First-principles data

ordered Au₃Se₀.₅S₁.₅ (P1) (compare: mixture) was studied in GGA-PBEsol, where its volume V from the PBE functional revised for solids (PBEsol) equals 23.33 Å^3/atom and its PBEsol formation energy equals 0.016 eV atom⁻¹.
Within GGA-PBEsol, Y₂RuZn₃ (R3̄m) (compare: mixture) is found to have a volume V from the PBE functional revised for solids (PBEsol) of 17.65 Å^3/atom and a PBEsol formation energy of -0.388 eV atom⁻¹.
ZrCuSi₂ (P4/nmm) (compare: mixture) was studied in GGA-PBEsol, where its volume V from the PBE functional revised for solids (PBEsol) equals 15.12 Å^3/atom and its PBEsol formation energy equals -0.616 eV atom⁻¹.
K₄NbSb₃O₁₂ (R3̄m) (compare: mixture) was studied in GGA-PBEsol, where its volume V from the PBE functional revised for solids (PBEsol) equals 14.59 Å^3/atom and its PBEsol formation energy equals -1.875 eV atom⁻¹.
Ti₂B₂C (R3̄m) (compare: mixture) was studied in GGA-PBEsol, where its volume V from the PBE functional revised for solids (PBEsol) equals 9.00 Å^3/atom and its PBEsol formation energy equals -1.037 eV atom⁻¹.
NaCl-type lanthanum antimonide (compare: elements) was studied in GGA-PBEsol, where its volume V from the PBE functional revised for solids (PBEsol) equals 33.58 Å^3/atom and its PBEsol formation energy equals -1.255 eV atom⁻¹. Measurements on it find a volume of 34.35 Å³/atom (diffraction) and a formation enthalpy of -70.8 kcal/mol (NaCl type).
Within GGA-PBEsol, AcPtAl (P4/nmm) (compare: elements) is found to have a volume V from the PBE functional revised for solids (PBEsol) of 22.87 Å^3/atom and a PBEsol formation energy of -0.933 eV atom⁻¹.
Within GGA-PBEsol, Ru4Pt4Sb (Cmmm) (compare: mixture) is found to have a volume V from the PBE functional revised for solids (PBEsol) of 15.66 Å^3/atom and a PBEsol formation energy of -0.072 eV atom⁻¹.
Within GGA-PBEsol, manganese dioxide (P2/m) (compare: structure) is found to have a volume V from the PBE functional revised for solids (PBEsol) of 10.03 Å^3/atom, a PBEsol formation energy of -1.686 eV atom⁻¹ and a PBEsol max. site moment of 2.47 Bohr magnetons. In the lab, MnO2 (P42/mnm) shows a volume of 9.26 Å³/atom (diffraction). In the lab, MnO2 (pyrolusite, P42/mnm) shows a formation enthalpy of -124.2 kcal/mol (298 K).
YCu₂Si₂ (I4/mmm) (compare: elements) was studied in GGA-PBEsol, where its volume V from the PBE functional revised for solids (PBEsol) equals 15.26 Å^3/atom and its PBEsol formation energy equals -0.665 eV atom⁻¹.
Within GGA-PBEsol, Pb(OH)4 (Fdd2) (compare: mixture) is found to have a volume V from the PBE functional revised for solids (PBEsol) of 8.49 Å^3/atom and a PBEsol formation energy of -0.990 eV atom⁻¹.
rock-salt scandium arsenide (Fm3̄m) (compare: elements) was studied in GGA-PBEsol, where its volume V from the PBE functional revised for solids (PBEsol) equals 19.79 Å^3/atom and its PBEsol formation energy equals -1.421 eV atom⁻¹. As measured, it has a volume of 20.39 Å³/atom (diffraction) and a formation enthalpy of -65.2 kcal/mol (NaCl structure).
Within GGA-PBEsol, PmMg14SnBi9 (P-1) (compare: mixture) (remark: 4f levels left out) is found to have a volume V from the PBE functional revised for solids (PBEsol) of 30.64 Å^3/atom and a PBEsol formation energy of -0.229 eV atom⁻¹.
Pd3PbBiS2 (R-3m) (compare: mixture) was studied in GGA-PBEsol, where its volume V from the PBE functional revised for solids (PBEsol) equals 20.33 Å^3/atom and its PBEsol formation energy equals -0.404 eV atom⁻¹.